crystal	symmetry	system	functional	cell volume per atom [A^3/atom]	lab value
SnSiO4	C2	-2.4% biaxial strain in the (010) plane	MACE-MPA-0+D3(BJ) (machine-learned potential)	17.2	-
SbO2	Fm-3m	-	PBE	13.0	SbO2 (Pna21): volume = 12.90 Å³/atom (diffraction)
wurtzite SiGe	-	-	WC	21.6	-
Sb5GaN4As2	P31m, trigonal	-	r²SCAN	21.1	-
WMo	Cmmm, orthorhombic	biaxial ε_∥ = -2.4%, (001) plane	WC	15.3	-
ZrTa5C6	P-3m1, trigonal	biaxial ε_∥ = -3%, (0001) plane	PBE	11.1	-
MoRu	R-3m, rhombohedral	-	PET-MAD-S 1.6 (machine-learned potential)	14.7	-
Gd2S2Te	I4/mmm	at 2 GPa	SevenNet-0 (machine-learned potential)	26.6	-
zirconium ditelluride	P-3m1, trigonal	-	r2SCAN+rVV10	31.0	-
Si2CGe	P-6m2	-	rev-vdW-DF2	21.1	-
CdZn3S2Te2	Cmm2	+1.5% uniaxial strain along [001]	PBE	26.5	-
HfSn3O8	P-42m, tetragonal	-	PBEsol	11.3	-